TiZrSe₂Te₂ (#10)
functional: LDA
volume per atom: 24.8 Å³ per atom

cubic SrHfO3 (Pm-3m)
functional: GGA-PBE
volume per atom: 14.1 Å³ per atom

Ni₂Fe (#65), ε_biax = -1.5% in the (100) plane
functional: EAM (force field)
volume per atom: 10.2 Å³ per atom

Sn₃N₄ (#159)
functional: GGA-PBEsol
volume per atom: 16.9 Å³ per atom

rock-salt LaS
functional: r²SCAN
volume per atom: 25.6 Å³ per atom
measured: volume = 24.24 Å³/atom (diffraction)

Pb2ZrTiO6 (I4mm)
functional: GGA-PBE
volume per atom: 14.1 Å³ per atom

Sn₂CuAg (#156)
functional: MACE-MPA-0 (machine-learned potential)
volume per atom: 21.7 Å³ per atom

NbN (#186)
functional: PET-OMAD-S (machine-learned potential)
volume per atom: 12.8 Å³ per atom
measured: NbN (Fm-3m): volume = 10.57 Å³/atom (diffraction)

Mo₂SeTe₃ (#11)
functional: r2SCAN+D3(BJ)
volume per atom: 24.7 Å³ per atom

B₄SbP₃ (#215)
functional: GGA-PBE
volume per atom: 13.2 Å³ per atom

TaP (#194)
functional: GGA-PBEsol
volume per atom: 15.4 Å³ per atom

ZrGeO₄ (#31), ε_biax = -1.5% in the (100) plane
functional: MS2
volume per atom: 11.0 Å³ per atom
measured: unstrained ZrGeO4 (I41/a): volume = 10.41 Å³/atom (diffraction)

AlB3N2As2 (P3m1)
functional: GGA-PBEsol
volume per atom: 11.0 Å³ per atom

AlIn₂N₃ (#156)
functional: r²SCAN
volume per atom: 13.8 Å³ per atom

wurtzite InSb
functional: r²SCAN
volume per atom: 35.2 Å³ per atom
measured: InSb (F-43m): volume = 33.98 Å³/atom (diffraction)

SnGe₇ (#160)
functional: GFN1-xTB (tight binding)
volume per atom: 25.3 Å³ per atom

Sr2TiNbO6 (I4/m)
functional: BLYP
volume per atom: 13.2 Å³ per atom

Al₄La (#139)
functional: r²SCAN
volume per atom: 21.1 Å³ per atom

LiSbTe₂ (#58)
functional: MACE-MPA-0 (machine-learned potential)
volume per atom: 29.2 Å³ per atom

Mg2InPO2 (I4/mmm)
functional: MACE-MPA-0 (machine-learned potential)
volume per atom: 14.6 Å³ per atom

LaSi₂NbO₈ (#119), ε_biax = +1.6% in the (100) plane
functional: CHGNet 0.3.0+D3(BJ) (machine-learned potential)
volume per atom: 12.3 Å³ per atom

Fe₃Mn₅ (#139)
functional: GGA-PBEsol
remark: doubtful
volume per atom: 10.1 Å³ per atom

GeSi₇C₈ (#156), -1% [0001] uniaxial strain
functional: PET-OMAD-S+D3(BJ) (machine-learned potential)
volume per atom: 10.3 Å³ per atom

Sn₂SeTe₃ (#156)
functional: PBE+D3(BJ)
volume per atom: 29.4 Å³ per atom